First-principles data

1. Sc-Au-Ag-In compound Sc4AuAg2In (R-3m): hybrid DFT (HSE06) (remark: without LO-TO splitting) ω_max(Γ) 215 cm-1
2. GaAlSTeSe (P1): AM05 (remark: doubtful: it includes the strain energy of another functional's geometry) energy measured from that of the P1 ordering with an unlike-pair fraction of 71% 6.836 meV per atom
3. Cu2SO4 (P2/c): MACE-MPA-0+D3(BJ) (machine-learned potential) cell volume per atom 13.2 Å3/atom
4. Al7PAs6 (R3m), (0001)-plane biaxial strain: +1%: DFT-LDA computed smallest direct gap 1.741 eV
5. Mg-Hf-Au compound Mg3HfAu4 (P4/mmm): OFR2 DOS within ~0.2 eV of EF 0.463 states/eV per atom
6. Co2Cu5Ni5 (C2/m), -0.75% biaxial strain in the (001) plane: DFT (PBEsol) cell volume per atom 10.7 Å3/atom
7. litharge (PbO): HISS computed smallest direct gap 3.715 eV, reciprocal of the direction-averaged inverse hole effective mass 2.462 m_0; vs experiment: smallest direct gap = 2.84 eV (300 K, optical absorption)
8. Ag2SiSe2S (Cmc21): RS-DDH computed band gap 1.62 eV
9. titanium tantalum carbide Ti4TaC5 (I4/m), lattice parameters set to Zr4TaC5 values: DFT (r2SCAN) average nearest-neighbour interatomic distance 2.304 Å, average distance from the Ti site to its 6 nearest neighbors 2.330 Å
10. Ag2InGaTe4 (I-42m): SCAN+rVV10 cell volume per atom 31.4 Å3/atom
11. Pt-Ga-Sn compound Pt2Ga2Sn (P-3m1): hybrid DFT (HSE06) (remark: without LO-TO splitting) ω_max(Γ) 211 cm-1
12. InGa5BP7 (R3m): DFT (r2SCAN) (remark: doubtful: the gap is so narrow that the bands may be inverted) electron effective mass m* 0.22 m_0
13. BaPb3S4 (P4/mmm): DFT (r2SCAN) (remark: without LO-TO splitting) ω_max(Γ) 236 cm-1
14. La4RhAu2In (R-3m): DFT (PBEsol) DOS within ~0.2 eV of EF 0.729 states/eV per atom
15. platinum gold silicide Pt3AuSi6 (R-3m): DFT (r2SCAN) DOS within ~0.2 eV of EF 0.165 states/eV per atom
16. iridium nickel silicide IrNiSi (P4/nmm): DFT (r2SCAN) DOS within ~0.2 eV of EF 0.770 states/eV per atom